DFT results

In₃GaAs₃Sb (R3m) by MACE-MPA-0 (machine-learned potential) (remark: without LO-TO splitting) -> maximum zone-center phonon frequency (no LO-TO splitting) 227 1/cm
rhombohedral bismuth telluride (R3̄m) by r2SCAN+D3(BJ) (remark: without LO-TO splitting) -> maximum zone-center phonon frequency (no LO-TO splitting) 146 1/cm [expt.: highest zone-centre phonon 132.1 cm⁻¹ (Raman)]
Ti2N (P-3m1), +1.2% shear strain between [11-20] and [1-100] by MACE-MPA-0 (machine-learned potential) (remark: without LO-TO splitting) -> maximum zone-center phonon frequency (no LO-TO splitting) 499 1/cm
Sr₂ZnCd₃Sn₂Si₂ (C2) by r²SCAN (remark: without LO-TO splitting) -> maximum zone-center phonon frequency (no LO-TO splitting) 311 1/cm
SiSe₂ (silicon diselenide) (Fdd2) by r²SCAN (remark: without LO-TO splitting) -> maximum zone-center phonon frequency (no LO-TO splitting) 493 1/cm [expt.: SiSe2 (bulk chain structure of edge-sharing tetrahedra, Ibam): highest zone-centre phonon 515 cm⁻¹ (Raman)]
LuAlCl₆ (C2) by r2SCAN+D3(BJ) (remark: without LO-TO splitting) -> maximum zone-center phonon frequency (no LO-TO splitting) 363 1/cm
Zr₃SiSe (Cmcm), +0.8% biaxial strain in the (001) plane by r²SCAN (remark: without LO-TO splitting) -> maximum zone-center phonon frequency (no LO-TO splitting) 349 1/cm
Cu₂SiO₃ (Cmc2₁), -1.6% biaxial strain in the (100) plane by PET-MAD-S 1.6+D3(BJ) (machine-learned potential) (remark: without LO-TO splitting) -> maximum zone-center phonon frequency (no LO-TO splitting) 1142 1/cm